Crystal; Symmetry; Case; Functional; Remark; Result; measured
GaAlP2; R3m, No. 160; -; PBE; -; volume per atom 20.9 Å3/atom; -
copper(I) chloride; P4/nmm, No. 129; -; HSE06; -; calculated minimum vertical band gap 1.757 eV; CuCl (F-43m): band gap = 3.3 eV (approximate)
CaCdAsI; Pmm2, No. 25; -; PBE; -; calculated minimum vertical band gap 1.397 eV; -
L12 PdCo3; -; -; PBEsol; doubtful; volumetric mass density 10.16 g/cm3; -
Al3B5N8; Pmm2, No. 25; -; rev-vdW-DF2; -; volume per atom 10.7 Å3/atom; -
Zr2GeSiO8; P3, No. 143; -; PBEsol; -; volume per atom 24.0 Å3/atom; -
Pt3Pd4NiSi8; Pm; +1.5% uniaxial strain along [100]; LDA; -; "lattice parameter a 5.575 angstrom; lattice parameter b 3.459 angstrom; cell length c 11.82 angstrom; volumetric mass density 9.430 g/cm3; ⟨d_NN⟩ 2.392 angstrom; shortest Pt nearest-neighbour distance 2.366 angstrom"; -
InAlP2; P3m1, No. 156; +1% strain applied along the [1-100] axis; LDA; -; directionally averaged hole effective mass (harmonic mean) 0.247 m_0; -
Ge2SiC; P3m1, No. 156; under 8 GPa; PBE; -; volume per atom 16.7 Å3/atom; -
γ′-tetracobalt nitride; -; shear strain of +1.12% between the [001] and [110] directions; PBE; -; "near-Fermi-level density of states (DOS, window half-width ≈ 0.2 eV) 1.327 states/eV per atom; spin polarisation in the vicinity of the Fermi level -81.02 %; maximum local spin moment 1.946 μB; energy difference ΔE with respect to the unstrained lattice 0.296 meV per atom; tangential stress 0.877 GPa"; Co4N (Pm-3m): ordered moment = 1.43 μB (film, for Co, 300 K, XMCD)
antimony trioxide; Fd-3m, No. 227; -; rev-vdW-DF2; -; directionally averaged hole effective mass (harmonic mean) 2.238 m_0; -
AuSb4; Ccce; -; PBE; -; volume per atom 27.5 Å3/atom; -